First-principles data

Task: estimate the LDA result for tetragonal Ta$_{8}$TiTe in P4/nmm, #129 (compare: mixture).
Answer: LDA equilibrium volume 17.94 Å^3/atom and energy of formation ΔE$_{f}$ (DFT-LDA) -0.128 eV/atom

Q: What does LDA give for hexagonal NaTiO$_{4}$B in P$\bar{6}$c2, #188 (compare: mixture)?
A: The LDA equilibrium volume is 11.01 Å^3/atom and the energy of formation ΔE$_{f}$ (DFT-LDA) is -2.830 eV/atom.

Q: What does LDA give for cubic Bi$_{2}$Pd in Pa$\bar{3}$, #205 (compare: structure)?
A: The LDA equilibrium volume is 24.54 Å^3/atom and the energy of formation ΔE$_{f}$ (DFT-LDA) is -0.225 eV/atom.
Measurements on Bi2Pd (I4/mmm) find a volume of 24.46 Å³/atom (diffraction).

Task: estimate the LDA result for Fe2P-type hafnium oxide (compare: structure).
Answer: LDA equilibrium volume 9.43 Å^3/atom and energy of formation ΔE$_{f}$ (DFT-LDA) -3.774 eV/atom
In the lab, HfO2 (P21/c) shows a volume of 11.53 Å³/atom (diffraction). In the lab, HfO2 (monoclinic, P21/c) shows a formation enthalpy of -1144.7 kJ/mol (298 K).

Q: What does LDA give for cubic Al$_{3}$Fe$_{4}$W in Im$\bar{3}$m, #229 (compare: mixture)?
A: The LDA equilibrium volume is 11.42 Å^3/atom, the energy of formation ΔE$_{f}$ (DFT-LDA) is -0.343 eV/atom and the highest LDA on-site magnetic moment is 0.00 μ_B.

Q: What does LDA give for PbF2 in P4/nmm (compare: structure)?
A: The LDA equilibrium volume is 14.67 Å^3/atom and the energy of formation ΔE$_{f}$ (DFT-LDA) is -2.482 eV/atom.
In experiments on PbF2 (Fm-3m), the volume is 18.02 Å³/atom (diffraction). In experiments on PbF2 (orthorhombic, Pnma), the formation enthalpy is -664 kJ/mol.

Q: What does LDA give for trigonal Mg$_{2}$TiO$_{6}$Te in P$\bar{3}$, #147 (compare: mixture)?
A: The LDA equilibrium volume is 11.94 Å^3/atom and the energy of formation ΔE$_{f}$ (DFT-LDA) is -2.639 eV/atom.

Task: estimate the LDA result for tetragonal lithium metaborate (compare: mixture).
Answer: LDA equilibrium volume 6.90 Å^3/atom and energy of formation ΔE$_{f}$ (DFT-LDA) -2.728 eV/atom
Experiment gives LiBO2 (P21/c) a volume of 9.26 Å³/atom (diffraction) and a formation enthalpy of -246.7 kcal/mol, or -2.674 eV/atom (298 K).

Q: What does LDA give for rhombohedral V$_{2}$SrBa$_{2}$O$_{8}$ in R$\bar{3}$m, #166 (compare: mixture)?
A: The LDA equilibrium volume is 14.46 Å^3/atom and the energy of formation ΔE$_{f}$ (DFT-LDA) is -3.172 eV/atom.

Task: estimate the LDA result for rhombohedral NiMgF$_{6}$ in R$\bar{3}$, #148 (compare: mixture).
Answer: LDA equilibrium volume 10.25 Å^3/atom and energy of formation ΔE$_{f}$ (DFT-LDA) -2.423 eV/atom

Task: estimate the LDA result for trigonal KNbF$_{6}$ (potassium hexafluoroniobate) in P$\bar{3}$1c, #163 (compare: structure).
Answer: LDA equilibrium volume 20.08 Å^3/atom and energy of formation ΔE$_{f}$ (DFT-LDA) -3.325 eV/atom
In the lab, KNbF6 (P-4c2) shows a volume of 16.85 Å³/atom (diffraction).

Task: estimate the LDA result for trigonal Ba$_{2}$FeC$_{6}$N$_{6}$ in P$\bar{3}$, #147 (compare: mixture).
Answer: LDA equilibrium volume 14.03 Å^3/atom and energy of formation ΔE$_{f}$ (DFT-LDA) -0.421 eV/atom

Task: estimate the LDA result for Ti4O5 in I4/m (compare: mixture).
Answer: LDA equilibrium volume 9.54 Å^3/atom and energy of formation ΔE$_{f}$ (DFT-LDA) -3.143 eV/atom

Q: What does LDA give for tetragonal PtK$_{2}$At$_{6}$ in P4/mnc, #128 (compare: unasked)?
A: The LDA equilibrium volume is 36.64 Å^3/atom and the energy of formation ΔE$_{f}$ (DFT-LDA) is -0.622 eV/atom.

Task: estimate the LDA result for hexagonal SnZnLa in P$\bar{6}$m2, #187 (compare: structure).
Answer: LDA equilibrium volume 24.63 Å^3/atom and energy of formation ΔE$_{f}$ (DFT-LDA) -0.657 eV/atom

Q: What does LDA give for rhombohedral LiOCN (lithium cyanate) in R3m, #160 (compare: mixture)?
A: The LDA equilibrium volume is 9.94 Å^3/atom and the energy of formation ΔE$_{f}$ (DFT-LDA) is -1.141 eV/atom.

Q: What does LDA give for KBaNbO4 in C2/m (compare: mixture)?
A: The LDA equilibrium volume is 17.28 Å^3/atom and the energy of formation ΔE$_{f}$ (DFT-LDA) is -2.895 eV/atom.

Task: estimate the LDA result for LaIrSi3 in I4mm (compare: mixture).
Answer: LDA equilibrium volume 17.47 Å^3/atom and energy of formation ΔE$_{f}$ (DFT-LDA) -0.913 eV/atom
Experimentally, it has a volume of 18.04 Å³/atom (diffraction).

Q: What does LDA give for orthorhombic Bi$_{2}$O$_{3}$ (bismuth oxide) in Iba2, #45 (compare: structure)?
A: The LDA equilibrium volume is 16.31 Å^3/atom and the energy of formation ΔE$_{f}$ (DFT-LDA) is -1.423 eV/atom.
In experiments on Bi2O3 (P-421c), the volume is 16.88 Å³/atom (diffraction). In experiments on Bi2O3 (P21/c), the formation enthalpy is -138 kcal/mol (298 K).

Q: What does LDA give for rhombohedral LaGaO3 in R-3c (compare: mixture)?
A: The LDA equilibrium volume is 11.34 Å^3/atom and the energy of formation ΔE$_{f}$ (DFT-LDA) is -3.041 eV/atom.
Experimentally, it has a volume of 11.91 Å³/atom (diffraction).

Q: What does LDA give for YPtIn in P-62m (compare: mixture)?
A: The LDA equilibrium volume is 20.52 Å^3/atom and the energy of formation ΔE$_{f}$ (DFT-LDA) is -1.063 eV/atom.

Q: What does LDA give for cubic LuSr$_{2}$SbO$_{6}$ in Fm$\bar{3}$m, #225 (compare: structure)?
A: The LDA equilibrium volume is 13.46 Å^3/atom and the energy of formation ΔE$_{f}$ (DFT-LDA) is -2.989 eV/atom.

Task: estimate the LDA result for Hf3GeO8 in Pca21 (compare: mixture).
Answer: LDA equilibrium volume 10.34 Å^3/atom and energy of formation ΔE$_{f}$ (DFT-LDA) -3.378 eV/atom

Task: estimate the LDA result for tetragonal GaAgPd$_{2}$ in P4/mmm, #123 (compare: mixture).
Answer: LDA equilibrium volume 14.38 Å^3/atom and energy of formation ΔE$_{f}$ (DFT-LDA) -0.464 eV/atom